Simulation summary

alpha-Mg, at 2 GPa | GGA-PBE | mean Fermi velocity 10.32 10⁵ m/s | shear modulus (Hill average) 22.11 GPa | Young's modulus (Hill average) 56.82 GPa | elastic constant C11 74.99 GPa | elastic constant C12 33.09 GPa | elastic constant C13 24.96 GPa [experiment: Mg (A3, P63/mmc) at ambient pressure: shear modulus = 17.3 GPa (298 K); Mg (P63/mmc) at ambient pressure: Young's modulus = 44 GPa (tensile), C11 = 59.7 GPa (experimental value quoted from the AIP Handbook); Mg (hcp, P63/mmc) at ambient pressure: C13 = 21.63 GPa (160 K); Mg (hexagonal, P63/mmc) at ambient pressure: C12 = 26.12 GPa (single crystal, 298 K)]
B2 AlIr, at 5 GPa | DFT-LDA | mean Fermi velocity 4.652 10⁵ m/s